Experimentally, MoAlB (Cmcm) has a shear modulus of 151.2 GPa (layered orthorhombic MoAlB, ceramic, 300 K, resonant ultrasound spectroscopy) and a Young's modulus of 372.9 GPa (layered orthorhombic MoAlB, ceramic, 300 K, resonant ultrasound spectroscopy). r2SCAN+rVV10 gives MoAlB MAB phase [Cmcm] a shear modulus μ of 157 GPa and an elastic modulus of 384 GPa.
r2SCAN+rVV10 predicts that the (10-10) facet of ZrS [P6_3/mmc] has a workfunction of 3.68 eV.